Computed values

With HSE06, we obtain for AmFe2BaO5 [P4/mmm] a theoretical E_g of 0.2 eV. With r²SCAN+rVV10, we obtain for Dy2BaSe4 [Pnma] (remark: 4f levels left out) a theoretical E_g of 1.7 eV. With HSE06, we obtain for PuLiO3 [Pnma] a theoretical E_g of 2.0 eV. With HSE06, we obtain for C12H12CoN10O2 [Aea2] a theoretical E_g of 3.9 eV. With HSE06, we obtain for Cm2CCl2 [P-3m1] a theoretical E_g of 0.4 eV. Calculations on Nb4CsBr11 [Pmma] with r²SCAN+rVV10 yield a theoretical E_g of 0.5 eV. With HSE06, we obtain for Cr4MnCoS8 [F-43m] a theoretical E_g of 2.0 eV. Calculations on WTa3K2O12 [R-3m] with HSE06 yield a theoretical E_g of 0.0 eV. Calculations on CoC6O2N6H8 [C2/m] with r²SCAN+rVV10 yield a theoretical E_g of 1.5 eV. With HSE06, we obtain for NbTe2 (niobium ditelluride) [R-3m] a theoretical E_g of 0.0 eV. In experiments on NbTe2 (C2/m), the band gap is 0 eV (a metal, no gap). With HSE06, we obtain for Ca3Cr2O8 (calcium chromate(V)) [C2] a theoretical E_g of 2.3 eV. Calculations on TiHf7O16 [P-1] with HSE06 yield a theoretical E_g of 4.6 eV. With r2SCAN, we obtain for Y2Rh2ZnAl [Ibam] a theoretical E_g of 0.0 eV. With HSE06, we obtain for Y6NiSe5 [C2/m] a theoretical E_g of 0.0 eV. Calculations on TaCo2Sr3O9 [C2] with HSE06 yield a theoretical E_g of 1.2 eV. Calculations on Pt8Fe2Ta [C2/m] with r2SCAN yield a theoretical E_g of 0.0 eV.